DFT results

Formula  Symmetry  Case  Theory  Remark  Result  measured
indium monotelluride (InTe)  -  freestanding sheet  r²SCAN  -  E_vac − E_VBM 5.7 eV  -
In4Ga3As7  R3m  R3m order with 14% unlike pairs  PBE  -  formation energy per atom -0.3 eV atom⁻¹  -
SnBiSbSe4  -  sheet  PBE  -  average in-plane Young's modulus Y2D 84.30 N/m  -
pyrochlore Tl2Mn2O7  -  -  PBE+U  -  maximum spin magnetic moment on a single atom 3.220 Bohr magnetons  ordered moment = 2.907 μB (for Mn, neutron powder diffraction)
PdTeSe  P3m1  -1% biaxial strain in the (11-20) plane  r²SCAN  -  DOS within ~0.2 eV of EF 0.464 states/eV per atom  -
SnSSe  -  freestanding sheet, -1.2% biaxial strain in its plane  PBE+D3(BJ)  doubtful  electron affinity 5.0 eV  -
β-LiAl  Fd-3m  at 4 GPa  r²SCAN  -  lattice constant a 6.188 Å; density 1.902 g/cm3; average nearest-neighbor distance 2.680 Å; shortest Al–X distance (X in the first shell) 2.680 Å; longest Al bond length in the first coordination shell 2.680 Å; relative volume variation -6.514 %  LiAl (δ, cubic, Fd-3m) at ambient pressure: density = 1.725 g/cm³; LiAl (δ, cubic, Fd-3m) at ambient pressure: a = 6.37 Å
spinel cadmium indate  -  -  PBEsol  doubtful  low-frequency dielectric constant 11  -